According to DFT-PBEsol, monoclinic PdTe$_5$ (P2/m) has an E$_{form}$ of -0.2 eV atom⁻¹.
According to OFR2, tetragonal SrNiSnN (P4/nmm) (remark: doubtful: it includes the strain energy of another functional's geometry) has an E$_{form}$ of -0.5 eV atom⁻¹.
At the DFT-r2SCAN level, CaCo2Si2 (I4/mmm) shows an E$_{form}$ of -0.6 eV atom⁻¹.
According to DFT-r2SCAN, tetragonal GaAl$_2$As$_2$Sb (I$\bar{4}$m2) has an E$_{form}$ of -0.4 eV atom⁻¹.
According to PET-OMAD-S (machine-learned potential), B11 AgTi (P4/nmm) has an E$_{form}$ of -0.1 eV atom⁻¹. Experiment gives it a formation enthalpy of -3.199 kJ/mol (powder, direct synthesis calorimetry).
At the DFT-PBEsol level, orthorhombic InGa$_4$As$_5$ (Imm2) shows an E$_{form}$ of -0.3 eV atom⁻¹.
According to DFT (LDA), CaAl2O4 (P21/m) has an E$_{form}$ of -3.4 eV atom⁻¹. Experiment gives CaAl2O4 (P21/c) a formation enthalpy of -2327 kJ/mol, or -3.445 eV/atom (298 K).
According to DFT-r2SCAN, hexagonal MgB$_2$ has an E$_{form}$ of -0.2 eV atom⁻¹. When MgB2 (P6/mmm) is measured, the formation enthalpy is -51.5 kJ/mol (calorimetry).
According to DFT-PBEsol, trigonal YScAg$_2$Ge$_2$ (P3m1) has an E$_{form}$ of -0.6 eV atom⁻¹.
At the PET-MAD-S 1.6 (machine-learned potential) level, orthorhombic Pb$_2$HgSSe$_2$ (Imm2) shows an E$_{form}$ of -0.5 eV atom⁻¹.
At the DFT-r2SCAN level, hexagonal YHfB$_4$ (P6/mmm) shows an E$_{form}$ of -0.9 eV atom⁻¹.
At the rVV10 level, Cu2TeI3Br3 (P1) shows an E$_{form}$ of -0.5 eV atom⁻¹.